| compound | symmetry | functional | result | observed |
|---|---|---|---|---|
| Ba4CaIr3O12 | C2/m | r2SCAN | largest on-site spin moment (sphere-integrated) 0.68 Bohr magnetons | - |
| Cu1 Mn2 Sn2 | Pmma | r2SCAN | largest on-site spin moment (sphere-integrated) 3.52 Bohr magnetons; total energy of the lowest non-AM ordering minus that of the lowest AM ordering -35 meV per magnetic atom | - |
| O12 P3 W2 | R-3 | r2SCAN+U | largest on-site spin moment (sphere-integrated) 0.97 Bohr magnetons | - |
| Fe1 Ga3 Ta2 | P63/mmc | r2SCAN | largest on-site spin moment (sphere-integrated) 2.27 Bohr magnetons; splitting between spin-up and spin-down bands averaged over the top 1 eV of filled states 0.059 eV; average spin splitting in the lowest 1 eV of unoccupied states 0.060 eV; maximal spin polarization P of the charge current 0.0 %; total energy of the lowest non-AM ordering minus that of the lowest AM ordering 26 meV per magnetic atom | - |
| Cu1 In1 S8 V4 | I-4m2 | r2SCAN | largest on-site spin moment (sphere-integrated) 1.70 Bohr magnetons; total energy of the lowest non-AM ordering minus that of the lowest AM ordering -20 meV per magnetic atom | - |
| Cr1 Pt1 Rh1 | I4mm | r2SCAN | largest on-site spin moment (sphere-integrated) 2.61 Bohr magnetons | - |
| K2RhTe3O12 | R-3m | r2SCAN | largest on-site spin moment (sphere-integrated) 0.50 Bohr magnetons | - |
| CrPt8Ga2 | C2/m | r2SCAN | largest on-site spin moment (sphere-integrated) 3.13 Bohr magnetons | - |
| O19 Re4 Sr7 | C2/m | r2SCAN | largest on-site spin moment (sphere-integrated) 0.43 Bohr magnetons | - |
| Ir1 Pd4 Ti5 | P4/mmm | r2SCAN | largest on-site spin moment (sphere-integrated) 0.66 Bohr magnetons | - |
| Ni1 S8 Ta4 | P-3m1 | r2SCAN+rVV10 | largest on-site spin moment (sphere-integrated) 0.88 Bohr magnetons | - |
| CaCrSi2O6 | Pbca | r2SCAN+U | largest on-site spin moment (sphere-integrated) 3.09 Bohr magnetons; total energy of the lowest non-AM ordering minus that of the lowest AM ordering -0.4 meV per magnetic atom | - |
| As1 Ni1 O6 Zn2 | C2/c | r2SCAN+U | largest on-site spin moment (sphere-integrated) 1.01 Bohr magnetons | - |
| LiCr3O8 | C2/m | r2SCAN+U | largest on-site spin moment (sphere-integrated) 2.33 Bohr magnetons | - |
| TiMn2As4 | C2/m | r2SCAN | largest on-site spin moment (sphere-integrated) 3.18 Bohr magnetons | - |
| Ca1 O9 Ru2 Sr3 | P21/c | r2SCAN | largest on-site spin moment (sphere-integrated) 1.44 Bohr magnetons; total energy of the lowest non-AM ordering minus that of the lowest AM ordering -12 meV per magnetic atom | ordered moment 1.77 μB (for Ru, 1.5 K, neutron powder diffraction) |
| P3-type NaVS2 | - | r2SCAN | largest on-site spin moment (sphere-integrated) 1.71 Bohr magnetons | - |
| Sr2MnPt4Si3 | P-4m2 | r2SCAN | largest on-site spin moment (sphere-integrated) 3.89 Bohr magnetons | - |
| Li1 Te3 Tl1 U1 | Cmcm | r2SCAN+rVV10 | largest on-site spin moment (sphere-integrated) 2.18 Bohr magnetons; total energy of the lowest non-AM ordering minus that of the lowest AM ordering -18 meV per magnetic atom | - |
| Fe1 Ga12 U4 | Im-3m | r2SCAN | largest on-site spin moment (sphere-integrated) 2.36 Bohr magnetons | - |
| Ga1 In1 Ti6 | Pm-3 | r2SCAN | largest on-site spin moment (sphere-integrated) 0.62 Bohr magnetons | - |
| olivine lithium manganese phosphate | - | r2SCAN+U | largest on-site spin moment (sphere-integrated) 4.24 Bohr magnetons; total energy of the lowest non-AM ordering minus that of the lowest AM ordering -1.9 meV per magnetic atom | ordered moment 5.2 μB (olivine, for Mn, neutron diffraction) |
| Co1 Rh5 | P4/mmm | r2SCAN | largest on-site spin moment (sphere-integrated) 2.21 Bohr magnetons | - |
| Mn1 Rh3 Y2 | R-3m | r2SCAN | largest on-site spin moment (sphere-integrated) 3.63 Bohr magnetons | - |